vdW-DF3-opt1 run on Mg4Pb3S6Se (space group R3m) finished: V/N = 27.4 Å^3/atom
r2SCAN+D3(BJ) run on C4F6 (space group R-3m) (remark: doubtful) finished: V/N = 13.6 Å^3/atom
r²SCAN run on Co4Pd5PtNi2 (space group P1), P1 order with 25% unlike pairs finished: V/N = 13.2 Å^3/atom
PBEsol run on Hg2Pt2Ga (space group C2/c) finished: V/N = 18.4 Å^3/atom
HSE06 run on AuTaF6 (space group P4_2/mcm) finished: V/N = 16.0 Å^3/atom
HSE06 run on Ti8N (space group P4_2/mnm) finished: V/N = 15.7 Å^3/atom
r²SCAN run on LiZrCoSi (space group F-43m) finished: V/N = 13.1 Å^3/atom
rev-vdW-DF2 run on magnesium hafnate (space group P4mm) finished: V/N = 13.7 Å^3/atom
PBEsol run on Al6C3N2 (space group R-3m), uniaxial strain ∥ [1-100]: +1% finished: V/N = 11.3 Å^3/atom; vs observed: unstrained Al6C3N2 (R-3m): volume = 11.08 Å³/atom (diffraction)
PBEsol run on Cu4SnO5 (space group I4/m) finished: V/N = 10.6 Å^3/atom
MACE-MPA-0 (machine-learned potential) run on Zr2Ir3CuSi4 (space group P-4m2) finished: V/N = 15.9 Å^3/atom
PBEsol run on Rh3Cu5 (space group I-4m2) finished: V/N = 12.3 Å^3/atom